DFT results

Q: What does MACE-MPA-0 (machine-learned potential) give for Cd$_{4}$MgPbSe$_{4}$Te$_{2}$ in Pmm2, #25 (pressurized to 3 GPa)?
A: The V/N is 31.2 Å^3/atom.

Measurements on Mg2PN3 (Cmc21) find a volume of 10.87 Å³/atom (diffraction).
Task: estimate the r2SCAN result for Mg$_{2}$PN$_{3}$ in Cmce, #64.
Answer: V/N 10.1 Å^3/atom

Q: What does rVV10 give for C$_{4}$H$_{6}$N$_{4}$O$_{3}$Te$_{2}$ in P$\bar{1}$, #2?
A: The V/N is 12.4 Å^3/atom.

Q: What does OFR2 give for Y2Ni3 in Cmce?
A: The V/N is 17.0 Å^3/atom.

Task: estimate the HISS result for Rh$_{7}$Co in Fm$\bar{3}$m, #225 (remark: not the ground state).
Answer: V/N 13.4 Å^3/atom

Task: estimate the LDA result for C2H4FNS in P-1 (at 1 GPa).
Answer: V/N 9.3 Å^3/atom

Q: What does HSE06 give for VCoGe2 in P4/nmm (-0.5% biaxial strain in the (001) plane)?
A: The V/N is 13.2 Å^3/atom.

Task: estimate the r2SCAN result for CuTa$_{2}$O$_{6}$ in P4$_{2}$/mnm, #136.
Answer: V/N 11.4 Å^3/atom

Task: estimate the PET-OMat-S (machine-learned potential) result for ZrNi$_{4}$Sb in F$\bar{4}$3m, #216.
Answer: V/N 13.9 Å^3/atom

Task: estimate the SevenNet-0 (machine-learned potential) result for Sc$_{3}$TaCo$_{4}$ in P4/mmm, #123.
Answer: V/N 15.0 Å^3/atom

Q: What does PET-MAD-S 1.6 (machine-learned potential) give for BaSrPdAg3Ga4 in I212121 (+4.5% uniaxial strain along [001])?
A: The V/N is 22.3 Å^3/atom.

Q: What does SevenNet-0 (machine-learned potential) give for TaMoCN in P3m1, #156 ((0001) in-plane biaxial strain of +1%)?
A: The V/N is 11.0 Å^3/atom.